DFT results

In the lab, ZnMn (Pm-3m) shows a volume of 14.47 Å³/atom (diffraction). ZnMn [No. 123] was studied in DFT (PBEsol), where its volume per atom equals 12.8 Å3/atom.
In3Ni5 [No. 65] was studied in SevenNet-l3i5 (machine-learned potential), where its volume per atom equals 14.4 Å3/atom.
Ni7Nb2 [No. 12] (+1.5% [100]/[010] shear strain) was studied in DFT (PBEsol), where its DOS near EF (about ±0.2 eV) equals 0.762 states/eV per atom, its E(ε) − E(0) equals 0.981 meV per atom and its σ_shear equals 1.780 GPa.
Ga2InTe3 [No. 12] was studied in rev-vdW-DF2, where its volume per atom equals 32.2 Å3/atom.